Formula; Symmetry; Case; expt.; Theory; Remark; Result
CsRbCa2As2; P4mm, No. 99; -; -; MACE-MPA-0 (machine-learned potential); -; lowest optical phonon at the zone centre (negative if imaginary) 52.44 cm⁻¹
ZnSc2Au; Fm-3m, No. 225; -; -; DFT (PBEsol); -; "density of states within about 0.2 eV of the Fermi level 0.736 states/eV per atom; mean Fermi velocity 3.911 10⁵ m/s; Drude plasma energy (mean over directions) 4.668 eV; resistivity times mean free path, ρλ (mean over directions) 10.86 10⁻¹⁶ Ω m²"
Hf2Ni; I4/mcm, No. 140; -; -; vdW-DF-cx; without LO-TO splitting; top optical phonon 194 cm-1
CeNiAs; P6_3/mmc, No. 194; -; -; SevenNet-0 (machine-learned potential); -; energy of formation -1.06 eV/atom
LaMnAs; P4/nmm, No. 129; -; -; HSE06+D3(BJ); doubtful: it includes the strain energy of another functional's geometry; energy of formation -0.89 eV/atom
Ti2C; P-3m1, No. 164; -; -; DFT (LDA); -; "density of states within about 0.2 eV of the Fermi level 0.728 states/eV per atom; mean Fermi velocity 2.487 10⁵ m/s"
Na2CsNbO4; I-42m, No. 121; -; -; r2SCAN+D3(BJ); -; "lowest optical phonon at the zone centre (negative if imaginary) 91.84 cm⁻¹; mean electronic relative permittivity 2.861; long-wavelength refractive index (mean over directions) 1.691; birefringence (extraordinary less ordinary index) 0.018"
AlSb; F-43m, No. 216; (110) biaxial strain, ε = +0.8%; unstrained AlSb (F-43m): band gap = 1.58 eV (indirect); N12-SX; -; calculated band gap 1.79 eV
MoAg; P2_1/m, No. 11; -; -; HSE12s+SOC; doubtful; mean Fermi velocity 5.880 10⁵ m/s
NbSbP2O10; P4mm, No. 99; (001) biaxial strain, ε = -0.8%; -; hybrid DFT (HSE06); -; calculated smallest direct gap 3.571 eV
SiP; R3m, No. 160; -; SiP (Cmc21): band gap = 1.71 eV; HSE12s; -; calculated smallest direct gap 2.664 eV
Ba2CuPdSn6; Amm2, No. 38; -; -; DFT (PBEsol); -; bulk modulus 60 GPa